With DFT (PBE), we obtain for SnPb3Se4 (Pm-3m) a mean atomic volume of 29 Å^3/atom.
In the lab, ZnTe (F-43m) shows a volume of 28.08 Å³/atom (diffraction). With PET-MAD-S 1.6+D3(BJ) (machine-learned potential), we obtain for zinc blende ZnTe a mean atomic volume of 28 Å^3/atom.
When CaSi2 (P-3m1) is measured, the volume is 22.25 Å³/atom (diffraction). With MACE-MPA-0 (machine-learned potential), we obtain for 3R-CaSi2 (R-3m) a mean atomic volume of 22 Å^3/atom.
Calculations on trigonal MoWCSi (P3m1, No. 156) with DFT (PBE) yield a mean atomic volume of 13 Å^3/atom.
In experiments on Si (Fd-3m), the volume is 20.02 Å³/atom (diffraction). With GFN1-xTB (tight binding), we obtain for hexagonal diamond Si (P6_3/mmc, No. 194) a mean atomic volume of 22 Å^3/atom.
Experiment gives unstrained TaB2 (P6/mmm) a volume of 8.98 Å³/atom (diffraction). With DFT (PBEsol), we obtain for hexagonal TaB2 ((11-20) biaxial strain, ε = -2%) a mean atomic volume of 9 Å^3/atom.
In experiments on unstrained SrS (Fm-3m), the volume is 27.14 Å³/atom (diffraction). With MACE-MPA-0 (machine-learned potential), we obtain for rock-salt SrS (Fm-3m) (-1% uniaxial strain along [001]) a mean atomic volume of 28 Å^3/atom.
With MS2, we obtain for trigonal GaSrGeH (P3m1, No. 156) a mean atomic volume of 19 Å^3/atom.
Measurements on unstrained CaO (Fm-3m) find a volume of 13.92 Å³/atom (298 K, diffraction). Calculations on B1 CaO (+0.8% uniaxial strain parallel to [111]) with PET-MAD-S 1.6+D3(BJ) (machine-learned potential) yield a mean atomic volume of 14 Å^3/atom.
With DFT (PBEsol), we obtain for AlB2-type NbB2 (P6/mmm) a mean atomic volume of 9 Å^3/atom.
With DFT (PBEsol), we obtain for tetragonal ZnCdS2 (P-4m2, No. 115) a mean atomic volume of 22 Å^3/atom.
Experimentally, unstrained CaZn2Sb2 (P-3m1) has a volume of 25.50 Å³/atom (diffraction). Calculations on CaZn2Sb2 (P-3m1) (-2% biaxial strain in the (0001) plane) with DFT (PBEsol) yield a mean atomic volume of 24 Å^3/atom.
With GFN1-xTB (tight binding), we obtain for tetragonal Si2GeSn (P-4m2, No. 115) ((001) biaxial strain, ε = -0.5%) a mean atomic volume of 25 Å^3/atom.
With PET-OMAD-S (machine-learned potential), we obtain for trigonal ZnHgMgTe3 (P3m1, No. 156) a mean atomic volume of 32 Å^3/atom.
As measured, Ga2CdS4 (I-4) at ambient pressure has a volume of 22.37 Å³/atom (diffraction). With DFT-LDA, we obtain for defect chalcopyrite Ga2CdS4 (I-4, No. 82) (pressurized to 6 GPa) a mean atomic volume of 19 Å^3/atom.
As measured, NbN (Fm-3m) has a volume of 10.47 Å³/atom (diffraction). Calculations on NbN (P-62m) with vdW-DF-cx yield a mean atomic volume of 11 Å^3/atom.
When Zn2CaAs2 (P-3m1) is measured, the volume is 21.03 Å³/atom (diffraction). With PET-OMAD-S (machine-learned potential), we obtain for trigonal Zn2CaAs2 (P-3m1, No. 164) a mean atomic volume of 20 Å^3/atom.
Measurements on SnV3 (Pm-3n) find a volume of 15.35 Å³/atom (diffraction). With DFT (PBEsol), we obtain for A15 SnV3 a mean atomic volume of 15 Å^3/atom.
As measured, unstrained CdTe (F-43m) has a volume of 34.01 Å³/atom (diffraction). With PET-OMAD-S (machine-learned potential), we obtain for zinc blende CdTe (F-43m, No. 216) ((001) biaxial strain, ε = -1.2%) a mean atomic volume of 34 Å^3/atom.
Calculations on hexagonal In2Ca (P6_3/mmc, No. 194) with DFT (PBEsol) yield a mean atomic volume of 26 Å^3/atom.
In experiments on CdSe (P63mc), the volume is 28.05 Å³/atom (diffraction). Calculations on wurtzite CdSe (P63mc) with AM05 yield a mean atomic volume of 29 Å^3/atom.
With DFT (PBEsol), we obtain for HfZrC2 (P4/mmm) a mean atomic volume of 12 Å^3/atom.
Calculations on TiAg2In (Fm-3m) with PET-OMAD-S (machine-learned potential) yield a mean atomic volume of 17 Å^3/atom.
Calculations on trigonal SnSi3 (P3m1, No. 156) with PET-MAD-S 1.6 (machine-learned potential) yield a mean atomic volume of 24 Å^3/atom.